| formula | space group | case | method | volume [Å³ per atom] | expt. |
|---|---|---|---|---|---|
| lithium metatitanate | C2/c, no. 15 | - | DFT (LDA) | 8.2 | - |
| aluminum tantalate | C2/m, no. 12 | +1.5% (001) biaxial strain | PET-MAD-S 1.6+D3(BJ) (machine-learned potential) | 11.9 | unstrained AlTaO4 (C2/m): volume = 11.73 Å³/atom (diffraction) |
| zinc-blende boron nitride | - | - | DFT (r2SCAN) | 5.9 | volume = 5.91 Å³/atom (diffraction) |
| GeSi<sub>3</sub>O<sub>8</sub> | C2, no. 5 | - | DFT (r2SCAN) | 14.4 | - |
| Mn2SeSO8 | Amm2 | spins ferromagnetic | DFT (r2SCAN) | 12.6 | - |
| gallium antimonide | P4/mmm, no. 123 | - | SCAN | 23.2 | - |
| Pt<sub>4</sub>S<sub>3</sub>Se<sub>5</sub> | P3m1, no. 156 | -2.4% (0001) biaxial strain | PBE+D3(BJ) | 18.6 | - |
| SnSi<sub>3</sub>C<sub>2</sub>Ge<sub>2</sub> | Pmm2, no. 25 | - | DFT (PBE) | 16.9 | - |
| Hg<sub>3</sub>SSe<sub>2</sub> | Imm2, no. 44 | - | DFT (LDA) | 27.0 | - |
| MgYAuPb | F-43m | - | PET-OMat-S (machine-learned potential) | 23.7 | - |
| Hf<sub>3</sub>SiO<sub>4</sub> | Imm2, no. 44 | - | DFT (PBE) | 12.8 | - |
| pyrite-type HAlO<sub>2</sub> | - | uniaxially strained by +2.4% along [001] | DFT (r2SCAN) | 6.8 | unstrained HAlO2 (Pnma): volume = 7.37 Å³/atom (diffraction) |
| HfZr<sub>2</sub>CN<sub>2</sub> | P3m1, no. 156 | - | MACE-MPA-0 (machine-learned potential) | 12.3 | - |
| TaSiC<sub>2</sub> | R3m, no. 160 | - | AM05 | 12.1 | - |
| TiNbMo2 | P2/m | - | DFT (PBEsol) | 15.9 | - |
| Cu3Au-type MnPt<sub>3</sub> | - | - | DFT (PBE) | 15.1 | volume = 14.83 Å³/atom (diffraction) |